With PBE, we obtain for MgFeO3 (space group R-3, rhombohedral) (-2% biaxial strain in the (0001) plane) a V/N of 9.5 Å³/atom.

With r2SCAN, we obtain for CuAu-ordered Ga2SbAs (+1.5% biaxial strain in the (100) plane) (remark: without LO-TO splitting) a highest phonon wavenumber at q = 0 (without LO–TO splitting) of 237 1/cm.

In experiments on PbHfO3 (perovskite, Pbam), the band gap is 3.4 eV (optical measurement). With HSE06, we obtain for PbHfO3 (lead hafnium oxide) (space group P4mm, tetragonal) a calculated lowest direct bandgap of 3.729 eV.

Calculations on ZnSnCSe (space group I2_12_12_1, orthorhombic) (-0.75% uniaxial strain along [010]) with PBE yield a strain energy of 0.261 meV atom⁻¹ and a stress along the uniaxial loading direction (positive for tension) of -0.491 GPa.

Calculations on GaAl4As5 (space group Cm, monoclinic) (-3% uniaxial strain along [001]) with r2SCAN yield a calculated lowest direct bandgap of 2.053 eV.

With MACE-MPA-0 (machine-learned potential), we obtain for LaGdO3 (space group P3m1) (remark: without LO-TO splitting) a highest phonon wavenumber at q = 0 (without LO–TO splitting) of 458 1/cm.

With LDA (VWN), we obtain for CaMgAsI (space group Pmm2, orthorhombic) (+1.5% biaxial strain in the (001) plane) a calculated lowest direct bandgap of 1.228 eV.

With MACE-MPA-0 (machine-learned potential), we obtain for CdZnS2 (space group Ima2, orthorhombic) a V/N of 23.1 Å³/atom.

With PET-OMat-S (machine-learned potential), we obtain for LiMnSeTe (space group Cm, monoclinic) (+3% uniaxial strain along [100]) a V/N of 26.2 Å³/atom.

Calculations on TaVCo4 (space group F-43m, cubic) (-1.2% uniaxial strain along [001]) with PBEsol yield a V/N of 11.6 Å³/atom.

With SevenNet-0 (machine-learned potential), we obtain for Cu2TlSe2O10 (space group C2/m, monoclinic) (+1.5% biaxial strain in the (001) plane) (remark: doubtful: it relaxed to a cell whose proportions differ from the given one's by over 8%) a V/N of 17.1 Å³/atom.

Calculations on Ba2TiRuO6 (space group P4/mmm, tetragonal) (+0.5% biaxial strain in the (100) plane) with PET-OMat-S (machine-learned potential) yield a strain energy of 0.544 meV atom⁻¹ and a direction-averaged in-plane stress σip (positive for tension) of 1.352 GPa.